First-principles data

PBEsol gives LaPd in Cmcm a volume of 25 Å³/atom.

PBE predicts that Hf2ZrTiO8 in I-42m (+3% (001) biaxial strain) has a volume of 12 Å³/atom.

PBEsol gives Pb2SSe in P-1 (remark: doubtful: it relaxed to a cell whose proportions differ from the given one's by over 8%) a volume of 27 Å³/atom.

Stillinger-Weber (force field) predicts that Cd6S3SeTe2 in P3m1 has a volume of 28 Å³/atom.

PBE predicts that Sr2TiMnO6 in P4/mmm (-0.8% (001) biaxial strain) (remark: not the ground state) has a volume of 12 Å³/atom.

LDA gives ZnSeCl in P2_1/m a volume of 21 Å³/atom.

MACE-MPA-0 (machine-learned potential) gives Ca3HfTiO7 in I4mm a volume of 13 Å³/atom.

r²SCAN gives MgZnO2 in R-3m (+1.5% [11-20] uniaxial strain) a volume of 10 Å³/atom.

GFN1-xTB (tight binding) gives InGaPAs in P3m1 (+1% (0001) biaxial strain) a volume of 25 Å³/atom.

RPBE gives Au4Cd in R-3m a volume of 19 Å³/atom.

Measurements on unstrained AuAl2 (Fm-3m) find a volume of 18.00 Å³/atom (diffraction). PBE+D3(BJ) gives purple plague (gold dialuminide) in Fm-3m (+0.8% [001] uniaxial strain) a volume of 18 Å³/atom.

Experiment gives Au (Fm-3m) at ambient pressure a volume of 16.96 Å³/atom (diffraction). RPBE predicts that gold in Fm-3m (under 5 GPa) has a volume of 18 Å³/atom.